Calculated properties

baddeleyite (zirconia) was studied in r²SCAN, where its theoretical density equals 5.768 g/cm^3, its average nearest-neighbor distance equals 2.089 Å, its a equals 5.157 Å, its unit-cell parameter b equals 5.228 Å, its c lattice constant equals 5.335 Å and its β (conventional cell) equals 99.40 deg. Experiment gives ZrO2 (P21/c) a density of 5.73 g/cm³ (baddeleyite, single crystal, approximate, natural mineral) and a = 5.145, b = 5.208 Å (monoclinic (baddeleyite), on the paper's own axes).
rhombohedral CoNi2Cu2 (R3m) (-0.5% biaxial strain in the (0001) plane) was studied in GGA-PBE, where its average volume per atom equals 11.2 Å³/atom.
Within GGA-PBEsol, tetragonal CsReS4 (I4_1/amd) is found to have a theoretical E_gap of 1.12 eV.
W3Ti2Si4 (C2/m) (on the lattice of W3Zr2Si4) was studied in GGA-PBEsol, where its DOS within ~0.2 eV of E_F equals 0.599 states/eV per atom.
Within r²SCAN, Li4Au2PbSn (R3m) is found to have a theoretical E_gap of 0.00 eV.
hexagonal LuLaRu6Si4 (P6/mmm) (-3% biaxial strain in the (0001) plane) was studied in GGA-PBEsol, where its average volume per atom equals 15.4 Å³/atom.
Within GGA-PBEsol, monoclinic CrAlB3 (Cm) (-3% biaxial strain in the (001) plane, other dimensions held) is found to have an average nearest-neighbor distance of 1.898 Å, a minimum first-shell distance around Al of 2.167 Å and a maximum distance from Al to its first-shell neighbors of 2.487 Å.
Within GFN1-xTB (tight binding), orthorhombic SnSi3Ge4 (Amm2) is found to have an average volume per atom of 24.1 Å³/atom.
trigonal GeSb4Se4 (P-3m1) was studied in rev-vdW-DF2, where its theoretical density equals 5.980 g/cm^3, its average nearest-neighbor distance equals 2.852 Å, its a equals 4.121 Å, its c lattice constant equals 16.53 Å and its mean first-shell distance ⟨R⟩ for the Se site equals 2.900 Å.
Within r2SCAN+D3(BJ), orthorhombic vanadium(III) oxychloride (Pmmn) (-0.8% biaxial strain in the (001) plane) is found to have an a of 3.294 Å, a unit-cell parameter b of 3.720 Å, a c lattice constant of 7.922 Å, a theoretical density of 3.503 g/cm^3, an average nearest-neighbor distance of 2.090 Å and a minimum first-shell distance around Cl of 2.364 Å. As measured, VOCl (Pmmn) has a = 3.3, b = 3.78, c = 7.91 Å (diffraction, on the paper's own axes). As measured, unstrained VOCl (Pmmn) has a density of 3340 kg/m³ (298 K).
Within AM05, SnTe2O6 (Pa-3) is found to have a theoretical E_gap of 3.40 eV.
trigonal In2GaAlAs4 (P3m1) was studied in GGA-PBE, where its average volume per atom equals 26.6 Å³/atom.
anduoite (ruthenium diarsenide) was studied in WC (remark: doubtful: the k-points may have missed a band edge, or a crossing of bands), where its theoretical E_gap equals 0.45 eV. In experiments on it, the optical gap is 0.8 eV (powder, 295 K, approximate, diffuse reflectance).
InAlSb2 (P-4m2) (-2.25% biaxial strain in the (001) plane, other dimensions held) was studied in PET-MAD-S 1.6 (machine-learned potential), where its min. optical phonon freq. at Γ (imag. as negative) equals 39.97 cm^-1.
Within SevenNet-l3i5+D3(BJ) (machine-learned potential), GaIn2Sb3 (Cc) is found to have a min. optical phonon freq. at Γ (imag. as negative) of 27.43 cm^-1.
monoclinic potassium hexachlorostannate (P2_1/c) was studied in PET-OMat-S (machine-learned potential), where its heat of formation equals -1.66 eV per atom. Measurements on K2SnCl6 (Fm-3m) find a formation enthalpy of -1477 kJ/mol (298 K).